Q: What does r2SCAN meta-GGA give for a neutral Co antisite on the Ni site (site 2 of 3) in CoPdNi$_{6}$ intermetallic (Cmmm) (supercell of 32 atoms)?
A: The density of states within about 0.4 eV of the Fermi energy is 1.029 states/eV per atom, the spin polarization near E$_{F}$ is -73.18 %, the net μ$_{spin}$ per cell is 27.29 Bohr magnetons and the maximum local spin moment is 1.993 Bohr magnetons.

Task: estimate the r²SCAN+D3(BJ)-ATM+SOC result for the (110) face of TaRh$_{2}$Ga intermetallic (P4/mmm) (film thickness 8.1 Å).
Answer: density of states within about 0.2 eV of the Fermi energy 0.698 states/eV per atom

Q: What does HSE06 hybrid DFT give for BiNa$_{2}$SbTe$_{4}$ (P2/m)?
A: The calculated widest DOS gap near the Fermi level E$_{F}$ is 1.327 eV and the calculated ε(lowest unoccupied) − ε(highest occupied) is 1.327 eV.

Task: estimate the HSE06 hybrid DFT result for the yttrium copper selenide YCuSe$_{2}$ (P2$_{1}$/c).
Answer: a-axis lattice constant 6.655 Å, cell parameter along the b axis 7.294 Å and c-axis length 7.036 Å

Q: What does MEAM (force field) give for Ag$_{5}$Cu$_{3}$ intermetallic (C2/m)?
A: The min. optical phonon freq. at Γ (imag. as negative) is 61.70 1/cm.

Task: estimate the HSE06 hybrid DFT result for 6R-tantalum diselenide.
Answer: density of states within about 0.4 eV of the Fermi energy 0.454 states/eV per atom

Task: estimate the GGA-PBEsol result for neutral N in an interstitial position in barium indium oxide Ba$_{6}$In$_{2}$O (P2$_{1}$/c) (supercell of 36 atoms).
Answer: density of states within about 0.4 eV of the Fermi energy 0.910 states/eV per atom

Q: What does r2SCAN meta-GGA give for CoAl2Si2 (C2/m)?
A: The minimum atomic pair distance r$_{min}$ is 2.274 Å.

Task: estimate the GGA-PBEsol result for a film with its surfaces parallel to the (001) planes of LaCuIn$_{2}$ intermetallic (~11 Å thick, indexed on the ordered crystal's axes, outermost In replaced by Al).
Answer: density of states within about 0.2 eV of the Fermi energy 0.703 states/eV per atom

Task: estimate the r2SCAN meta-GGA result for the (101) face of V$_{4}$MoIr$_{5}$ intermetallic (P4/mmm) (film thickness 8.1 Å).
Answer: work function Φ 4.41 eV

Q: What does r²SCAN+rVV10 give for a neutral Mn antisite on the Sb site in PbSb2O6-type manganese antimonate (supercell of 27 atoms)?
A: The calculated widest DOS gap near the Fermi level E$_{F}$ is 1.445 eV and the calculated ε(lowest unoccupied) − ε(highest occupied) is 0.000 eV.
Experiment gives MnSb2O6 (P321) a band gap of 1.78 eV (nanostructure, photoacoustic spectroscopy).

Task: estimate the GGA-PBEsol result for a neutral W vacancy (next to 4 Mo and 4 W) in W2Mo (Cmmm) (24-atom cell).
Answer: density of states within about 0.4 eV of the Fermi energy 0.602 states/eV per atom